tetragonal Ru2GaAl in P4/mmm was studied in WC, where its density of states within about 0.2 eV of the Fermi energy equals 0.826 states/eV per atom and its ⟨v_F⟩ equals 4.540 10⁵ m/s. 4H-ZnS in P63mc (at 7.5 GPa) was studied in Stillinger-Weber (force field), where its atomic volume equals 18.6 A^3/atom. In the lab, ZnS (4-layer polytype, P63mc) at ambient pressure shows a volume of 19.81 Å³/atom (diffraction). CdSiP2 chalcopyrite was studied in RPA@r2SCAN, where its heat of formation equals -0.26 eV/atom. In the lab, CdSiP2 (I-42d) shows a formation enthalpy of -108.8 kJ/mol. orthorhombic In3GaP2As2 in Amm2 (+2.25% shear strain between [100] and [010]) was studied in r2SCAN (remark: doubtful: the differences between the cells may be largely numerical noise or rounding; without LO-TO splitting), where its ω_max(Γ) equals 329 cm-1. Rh2PtCoAl4 in R-3m was studied in HSE06, where its heat of formation equals -1.13 eV/atom. hexagonal AsSeCl in P63mc was studied in PET-MAD-S 1.6+D3(BJ) (machine-learned potential) (remark: without LO-TO splitting), where its ω_max(Γ) equals 293 cm-1. Within r2SCAN, monoclinic Ge2TeSe6 in C2/m (on the lattice of Sn2TeSe6) is found to have a density of states within about 0.2 eV of the Fermi energy of 0.096 states/eV per atom. orthorhombic La3HfSc2Ga6 in Cmmm was studied in vdW-DF2, where its density of states within about 0.4 eV of the Fermi energy equals 0.799 states/eV per atom. monoclinic Sn2SiGe3 in Cm was studied in HSE06, where its bulk modulus B equals 64 GPa. cubic BaSrNb2O6 in Fm-3m (at 2.5 GPa) was studied in r2SCAN (remark: without LO-TO splitting), where its ω_max(Γ) equals 737 cm-1. tetragonal ZrRh2Pd in P4/mmm (on the lattice of TiRh2Pd) was studied in PBEsol, where its density of states within about 0.2 eV of the Fermi energy equals 0.798 states/eV per atom, its ⟨v_F⟩ equals 4.267 10⁵ m/s, its ħω_p (directional average) equals 5.866 eV, its Drude plasma frequency for light polarized in the basal plane equals 5.949 eV, its intraband plasma energy for polarisation parallel to the c axis equals 5.695 eV and its directionally averaged resistivity–mean free path product equals 7.626 10⁻¹⁶ Ω m². tetragonal Y2LaNi in P4mm was studied in LDA, where its atomic volume equals 25.0 A^3/atom.